Simulation summary

DFT-LDA predicts that a cubic CuNi$_{2}$Zn(110) slab (Fm-3m) (4.0 Å thin film) has a work function Φ of 5.1 eV.

r2SCAN meta-GGA gives a monoclinic CoFe(001) slab (P2/c) (8.0 Å thin film) a work function Φ of 4.3 eV.

Experiment gives TaSi2 (P6222) a work function of 4.71 eV (298 K). DFT (PBE) gives a C40 tantalum disilicide(0001) slab (6.6 Å thin film) a work function Φ of 4.2 eV.

r2SCAN meta-GGA gives the (11-20) surface of Nb2MoCN2 (P-6m2) (5.9 Å film) a work function Φ of 4.1 eV.

DFT (PBEsol) predicts that As substituting for Se in a sheet of HfNbSeSTe2 (1 in 6) has a work function Φ of 4.8 eV.

revPBE predicts that a (111)-cut slab of gold (Au) (film thickness ~9 Å) has a work function Φ of 4.8 eV.

DFT (PBE) predicts that a tetragonal CuNi$_{2}$(100) slab (I4/mmm) (4.9 Å thin film) has a work function Φ of 4.0 eV.

DFT (PBEsol) gives a (001)-cut slab of yttrium monosulfide (YS) (~11 Å thick, outermost Y replaced by La) a work function Φ of 2.1 eV.

DFT (PBEsol) predicts that the (001) surface of tetragonal Mn2As (P4/nmm) (12.6 Å film) has a work function Φ of 3.6 eV.

DFT (PBE) gives a sheet of Ta2Mo2Se5S3 a work function Φ of 5.5 eV.

rev-vdW-DF2 gives a two-dimensional (2D) nanosheet of 2H-SSeW (P6$_{3}$mc) (4 monolayers) (remark: doubtful) a work function Φ of 5.9 eV.

DFT (PBE) predicts that an orthorhombic CoFeN(100) slab (Pmn2$_{1}$) (4.2 Å thin film) has a work function Φ of 4.5 eV.

r2SCAN+rVV10 gives a (111)-cut slab of Fe$_{3}$Ga (film thickness ~8 Å) a work function Φ of 4.8 eV.

DFT (PBE) gives an orthorhombic NbTa(010) slab (Cmmm) (9.3 Å thin film) a work function Φ of 4.7 eV.

DFT (PBEsol) predicts that a hexagonal N$_{2}$NbTa(11-20) slab (P-6m2) (4.4 Å thin film) has a work function Φ of 4.2 eV.

DFT (PBE) predicts that a B20 ruthenium monosilicide(001) slab (7.1 Å thin film) has a work function Φ of 4.7 eV.

vdW-DF-cx predicts that a (11-20) film of HfSiC2 (about 10 Å thick (on the ordered crystal's own axes), with Ta for the outermost Hf) has a work function Φ of 3.7 eV.

DFT (PBE) gives a C16 NiZr$_{2}$(101) slab (8.2 Å thin film) a work function Φ of 3.5 eV.

Experiment gives Co (fcc, Fm-3m) a work function of 5 eV. DFT (PBEsol) predicts that a beta-cobalt(001) slab (15.7 Å thin film) has a work function Φ of 4.8 eV.

As measured, TiSi2 (Fddd) has a work function of 4.53 eV (photoemission in ultrahigh vacuum). AM05 predicts that a C54-titanium disilicide(001) slab (10.6 Å thin film) has a work function Φ of 3.5 eV.

DFT (PBE) gives the neutral Te$_\text{Bi}$ defect in a sheet of BiSbTe$_{3}$ (35-site supercell) a work function Φ of 4.2 eV.

DFT (PBE) predicts that the neutral In$_\text{S}$ defect (next to 3 Al) in a sheet of AlCdInS$_{4}$ (28-site supercell) (remark: doubtful) has a work function Φ of 4.1 eV.

DFT (PBEsol) predicts that the (11-20) surface of Ni2Ge (P63/mmc) (4.0 Å film) has a work function Φ of 4.8 eV.

DFT (PBEsol) predicts that a tetragonal Al$_{4}$CuRh(100) slab (I422) (9.0 Å thin film) has a work function Φ of 4.4 eV.

r2SCAN+D3(BJ) gives the Sn$_\text{Bi}$ defect (4-fold site) in a sheet of Bi$_{2}$OS$_{2}$ (1/8 substitution) (remark: doubtful) a work function Φ of 4.7 eV.

Experiment gives NiSi (Pnma) a work function of 4.84 eV. DFT-LDA predicts that an orthorhombic nickel monosilicide(001) slab (Pnma) (5.6 Å thin film) has a work function Φ of 4.4 eV.

DFT (PBEsol) gives a two-dimensional (2D) nanosheet of Fe$_{4}$S$_{2}$SeTe a work function Φ of 4.8 eV.

r2SCAN meta-GGA predicts that a (010)-cut slab of GeSiTi$_{2}$ (~7 Å thick, indexed on the ordered crystal's axes, outermost Ge replaced by Pd) has a work function Φ of 4.0 eV.

LAK gives the (010) surface of Ag2PdO2 (Immm) (9.1 Å film) a work function Φ of 5.0 eV.

PBE+D3 predicts that a hexagonal Cu$_{3}$Sn(0001) slab (P6$_{3}$/mmc) (4.3 Å thin film) has a work function Φ of 4.4 eV.

Measurements on InSe (R3m) find a work function of 4.5 eV ((001) face, XPS secondary-electron cutoff). HSEsol predicts that a (010)-oriented surface of orthorhombic indium monoselenide (InSe) (Pnnm) (11.1 Å thin film) has a work function Φ of 4.3 eV.

WC gives a monoclinic CoGeNiSi(100) slab (P2$_{1}$) (13.7 Å thin film) a work function Φ of 4.7 eV.